| Compound | Symmetry | System | Method | Result | experimental value |
|---|---|---|---|---|---|
| Sr4Hf4O11 | Amm2 | on the lattice of Sr4Ti4O11 | DFT (PBEsol) | calculated smallest direct gap 0.915 eV | - |
| L10 AuCu | - | (100) biaxial strain, ε = -1.5% | DFT (PBEsol) | volume 14.1 Å³/atom | unstrained AuCu (P4/mmm): volume 14.39 Å³/atom (diffraction) |